Simulation summary

## Cd2PI (No. 160), +1.5% biaxial strain in (0001), no Poisson relaxation
PBE+D3(BJ) results
elastic strain energy: 4.499 meV/atom
average in-plane stress (σxx + σyy)/2 (tensile > 0): 1.460 GPa

## CsPbI2Br (No. 47), relaxed from Pmmm
PET-OMAD-S (machine-learned potential) results
cell volume per atom: 43.7 Å3/atom
experimental value: CsPbI2Br (P21/m): volume 48.16 Å³/atom (295 K, diffraction)

## FeCoPtNi (No. 47)
SevenNet-l3i5 (machine-learned potential) results
cell volume per atom: 12.3 Å3/atom

## HfZrCl8 (No. 3)
PBE+D3(BJ) results
remark: doubtful
harmonic mean of the directional hole effective masses: 1.986 m₀

## NiAs (No. 194), initial structure: wurtzite
PET-OMat-S (machine-learned potential) results
enthalpy of formation: -0.04 eV per atom
experimental value: NiAs (hexagonal, P63/mmc): formation enthalpy -72 kJ/mol (298 K)

## NaGaF4 (No. 166)
WC results
calculated energy band gap: 4.64 eV

## antiperovskite Ti3AlN, under 6 GPa
PBEsol+U results
remark: without LO-TO splitting
highest-frequency Γ mode without LO–TO splitting: 671 1/cm

## alpha-Ti (No. 194), -1% equibiaxial strain in (0001)
GGA-PBE results
(0001) out-of-plane strain: 0.835 %

## CuAu-ordered Ga2AsSb (P-4m2)
PBEsol+D3(BJ)+SOC results
cell volume per atom: 24.7 Å3/atom

## RuMnCoSi (No. 216)
GGA-PBEsol results
elastic-constant Debye temperature TD: 521.9 K

## NbW2S5Se, free-standing 2D crystal, -3% uniaxial strain along the shortest lattice vector
rev-vdW-DF2 results
remark: doubtful
work function: 5.79 eV

## Ge6SeTe5 (No. 8)
SCAN results
cell volume per atom: 26.1 Å3/atom